Calculations on orthorhombic KRb3F8 (potassium rubidium fluoride) (space group No. 71) with r2SCAN yield a formation energy per atom of -1.82 eV/atom.
With r2SCAN, we obtain for orthorhombic In3BSbAs3 (space group No. 38) a mass density of 5.644 g/cm^3, a mean nearest-neighbour (NN) spacing of 2.394 angstrom, a lattice parameter a of 4.159 angstrom, a b of 8.320 angstrom, a lattice parameter c of 11.94 angstrom and an average nearest-neighbor distance at the 4-coordinate B site of 2.304 angstrom.
With HISS, we obtain for orthorhombic InGa3As4 (indium gallium arsenide) (space group No. 25) (+1% biaxial strain in the (010) plane) (remark: without LO-TO splitting) a highest optical phonon frequency at Γ of 273 cm^-1.
Calculations on monoclinic CaSrGe2Se4 (space group No. 10) (+2.4% biaxial strain in the (001) plane) with HSE06 yield a calculated band gap of 1.89 eV.
With RPA@r2SCAN, we obtain for alpha-sodium aluminum dioxide a formation energy per atom of -2.88 eV/atom. In experiments on NaAlO2 (Pna21), the formation enthalpy is -1133 kJ/mol (298 K).
With GFN1-xTB (tight binding), we obtain for tetragonal Ga2InP2As (space group No. 119) (remark: without LO-TO splitting) a highest optical phonon frequency at Γ of 337 cm^-1.
Calculations on monoclinic Li5TlO4 (lithium thallium oxide) (space group No. 10) with SevenNet-l3i5 (machine-learned potential) yield a formation energy per atom of -1.56 eV/atom.
With r2SCAN, we obtain for cubic BaTeF6 (space group No. 225) a cell volume per atom of 25.4 Å3/atom. In experiments on BaTeF6 (Fdd2), the volume is 16.11 Å³/atom (diffraction).
With HSE06, we obtain for Ag2AuSn2 (space group P3m1) a cell volume per atom of 22.2 Å3/atom.
With r2SCAN, we obtain for rhombohedral Ba3Sb2O8 (space group No. 166) a cell volume per atom of 17.5 Å3/atom.
Calculations on Al2Se5 (space group I4/m) with r2SCAN yield a lattice parameter a of 7.428 angstrom, a lattice parameter c of 6.403 angstrom, a mass density of 4.219 g/cm^3, a mean nearest-neighbour (NN) spacing of 2.453 angstrom, a minimum first-shell coordination distance d_min of Al of 2.416 angstrom and a longest Al bond length in the first coordination shell of 2.416 angstrom.
Calculations on rhombohedral intermetallic CaNi2Cd (space group No. 166) with PBEsol yield a frequency of the lowest Γ-point optical mode (negative values denote imaginary frequencies) of 77.18 cm^-1.
With r2SCAN+D3(BJ), we obtain for B3 beryllium monosulfide (-1% biaxial strain in the (111) plane) a strain energy E_s of 2.517 meV per atom and an average of the two in-plane principal stresses (tension taken as positive) of -2.559 GPa.
Calculations on tetragonal NaLiSe (sodium lithium selenide) (space group No. 129) with PET-OMat-S (machine-learned potential) yield a formation energy per atom of -1.19 eV/atom.
With PET-OMAD-S (machine-learned potential), we obtain for tetragonal WHfGe2Si2 (space group No. 99) a bulk modulus of 158 GPa.
With PBEsol, we obtain for Rb5KO2Te (space group P4/mmm) a formation energy per atom of -0.97 eV/atom.
With LDA, we obtain for rhombohedral Al2PAs (space group No. 166) a frequency of the lowest Γ-point optical mode (negative values denote imaginary frequencies) of 86.38 cm^-1.
With N12, we obtain for Si2SeS2 (space group Cc) a cell volume per atom of 28.2 Å3/atom.
With PET-OMat-S (machine-learned potential), we obtain for monoclinic Gd3RbTl2S6 (gadolinium rubidium thallium sulfide) (space group No. 12) a Voigt–Reuss–Hill shear modulus of 25.41 GPa, a Hill Young's modulus E_H of 63.68 GPa, a highest phonon frequency at q = 0 for the cell used in the calculation of 252.5 cm^-1, a formation energy referenced to the R-3m phases of GdTlS2 and GdRbS2 of -2.388 meV per atom, a Poisson's ratio (Voigt–Reuss–Hill average) of 0.253 and a polycrystalline longitudinal sound velocity of 3.630 km/s.
With r2SCAN, we obtain for Mg2CoZn2In (space group C2/m) an average DOS within approximately ±0.2 eV of the Fermi level of 0.457 states/eV per atom.
Calculations on tetragonal BeHgZn2S4 (beryllium mercury zinc sulfide) (space group No. 121) with PBEsol yield a cell volume per atom of 19.0 Å3/atom.
With HSE06, we obtain for tetragonal MnPd5P (manganese palladium phosphide) (space group No. 123) (on the lattice of MnNi5P) a calculated band gap of 0.00 eV.
Calculations on tetragonal intermetallic Ba3La (space group No. 123) with PET-MAD-S 1.6 (machine-learned potential) yield a formation energy per atom of 0.13 eV/atom.
With rVV10, we obtain for trigonal Ti2S2SeTe (space group No. 156) a formation energy per atom of -1.14 eV/atom.